First-principles data

silicon carbide [P-4m2, no. 115] (ε$_{biax}$ = +1% in the (001) plane) was studied in DFT (PBEsol), where its mean atomic volume equals 10.6 Å3/atom. As measured, unstrained SiC (51-layer polytype, R3m) has a volume of 10.34 Å³/atom (diffraction).
ytterbium oxysulfide [P-3m1, no. 164] (under 6 GPa pressure) was studied in SevenNet-l3i5 (machine-learned potential), where its mean atomic volume equals 15.7 Å3/atom.
strontium nickel tungstate [I4/m, no. 87] (uniaxial strain ∥ [001]: +2%) was studied in DFT (r2SCAN), where its mean atomic volume equals 12.4 Å3/atom. Experiment gives unstrained Sr2NiWO6 (I4/m) a volume of 12.22 Å³/atom (diffraction).
Within r²SCAN+rVV10, C$_7$H$_3$ClN$_2$O$_2$ [P-1, no. 2] is found to have a mean atomic volume of 11.9 Å3/atom. Experiment gives C7H3ClN2O2 (P-1) a volume of 12.91 Å³/atom (294 K, diffraction).
SbB$_3$N$_2$P$_2$ [P3m1, no. 156] was studied in MACE-MPA-0 (machine-learned potential) (remark: doubtful: it relaxed to a cell whose proportions differ from the given one's by over 8%), where its mean atomic volume equals 13.1 Å3/atom.
Within DFT (r2SCAN), Sr3Ga2Cu2O5Se2 [I4/mmm] (+1% uniaxial strain along [100]) is found to have a mean atomic volume of 15.1 Å3/atom.
Within DFT (PBEsol), LaGa$_2$ [P6/mmm, no. 191] is found to have a mean atomic volume of 23.1 Å3/atom. In experiments on it, the volume is 23.71 Å³/atom (diffraction).
GeSb2S4 [I-4m2] was studied in DFT (r2SCAN), where its mean atomic volume equals 23.1 Å3/atom.